Formula	Symmetry	measured	Method	Remark	Result
Pd3In	Pmm2	-	GGA-PBEsol	-	density of states within about 0.2 eV of the Fermi level 0.534 states/eV per atom; mean Fermi velocity 3.934 10⁵ m/s; shear modulus (Hill average) 33.45 GPa; Young's modulus (Hill average) 94.08 GPa; Drude plasma energy (mean over directions) 4.165 eV; resistivity times mean free path, ρλ (mean over directions) 14.68 10⁻¹⁶ Ω m²
Cu3Sn	Pm-3m	-	HSE	doubtful: the k-mesh, or the interpolation on it, may be too coarse	density of states within about 0.2 eV of the Fermi level 0.232 states/eV per atom; mean Fermi velocity 13.41 10⁵ m/s
Al2LaInSi	I4mm	-	HSE	-	density of states within about 0.2 eV of the Fermi level 0.356 states/eV per atom
Mn2GaC MAX phase	-	Mn2GaC (P63/mmc): ordered moment = 1.51 μB (film, 150 nm, for Mn, 300 K, neutron diffraction)	r²SCAN	-	density of states within about 0.2 eV of the Fermi level 0.371 states/eV per atom; spin polarisation near the Fermi level -34.75 %; largest spin moment on one atom 2.537 μB